First-principles data

Bi₈Ge₆O₂₃ in P1, no. 1 / r²SCAN+rVV10 / formation energy from the elements -1.60 eV atom⁻¹
LiCo2Ni6Ga9As2 in P2/m, (100) surface, no spin / GGA-PBEsol / WF 3.91 eV
NbTe₂Br₂ in C2/m, no. 12 / r²SCAN+D4 / formation energy from the elements -0.69 eV atom⁻¹
Na₃VO₄ in Pmn2₁, no. 31 / r²SCAN / shear elastic modulus 17 GPa / Young's modulus E 47 GPa
Cu2WO4 in P-1 / r²SCAN+U+rVV10 / cell volume per atom 12.2 Å³ per atom; vs measured: Cu2WO4 (P1): volume 12.58 Å³/atom (diffraction)
Ra₂RuH₆(111) in Fm3̄m, no. 225 / r²SCAN+rVV10 / surface energy per unit area 0.51 J m⁻²
BaGe4O9 in C2, no spin / r²SCAN / formation energy from the elements -2.07 eV atom⁻¹
Sc₂Rh₃Ga₉(110) in C2/c, no. 15 / r²SCAN / surface energy per unit area 1.43 J m⁻²